compound & symmetry & system & experimental value & functional & remark & average volume per atom [Å3/atom] \\
\hline
tetragonal CuGaI$_4$ & I-4 & ε$_{biax}$ = +0.75% in the (001) plane & unstrained CuGaI4 (I-4): volume 35.91 Å³/atom (diffraction) & GGA-PBE & - & 42 \\
monoclinic TiSn$_3$Se$_8$ & C2/m & ε$_{biax}$ = +2% in the (100) plane & - & r2SCAN+D3(BJ) & - & 26 \\
antifluorite K2ReBr6 & Fm-3m & +2.4% biaxial strain in the (001) plane & unstrained K2ReBr6 (Fm-3m): volume 31.65 Å³/atom (diffraction) & r²SCAN & not the ground state & 32 \\
orthorhombic SrCaTa$_2$O$_6$ & Imm2 & - & - & r²SCAN & - & 13 \\
NiO & R-3m & - & NiO (Fm-3m): volume 9.12 Å³/atom (diffraction) & SevenNet-0 (machine-learned potential) & - & 9 \\
hexagonal AgCl & P6$_3$mc & - & AgCl (Fm-3m): volume 21.33 Å³/atom (diffraction) & GFN1-xTB (tight binding) & - & 28 \\
Au2Cu & P63/mmc & - & - & GGA-PBEsol & - & 15 \\
Ga4AlPAs4 & R3m & -1% biaxial strain in the (0001) plane & - & SevenNet-0+D3(BJ) (machine-learned potential) & - & 22 \\
tetragonal Sr$_2$NbTiO$_6$ & P4/mmm & ε$_{biax}$ = -0.5% in the (001) plane & - & SevenNet-l3i5 (machine-learned potential) & - & 13 \\
tetragonal HfO$_2$ & P4$_2$/nmc & - & HfO2 (P21/c): volume 11.53 Å³/atom (diffraction) & GGA-PBEsol & - & 11 \\
tetragonal Ti$_3$SnS$_8$ & P-4m2 & under 20 GPa pressure & - & SevenNet-0 (machine-learned potential) & - & 16 \\
HfTa4C5 & C2/m & -0.8% uniaxial strain along [010] & - & GGA-PBEsol & - & 11 \\
rhombohedral InSe & - & - & - & DFT-LDA & - & 28 \\
tetragonal CoGa$_3$ & P4$_2$/mnm & - & volume 15.60 Å³/atom (diffraction) & PET-OMat-S (machine-learned potential) & - & 16 \\
tetragonal SnGeO$_4$ & I4$_1$md & - & - & PET-MAD-S 1.6 (machine-learned potential) & - & 11 \\
tetragonal AgAu$_2$Sb$_2$ & I4/mmm & - & - & GGA-PBEsol & - & 22 \\